Calculated properties

compound, symmetry, system, measured, theory, calculated smallest direct gap [eV]
GaAl2N3, P3m1, "+1.5% biaxial strain in the (10-10) plane, other dimensions held", "GaAl2N3 (alloy, P63mc): band gap = 4.87 eV (film, optical transmittance and reflectance)", GW (G0W0 from PBE), 4.083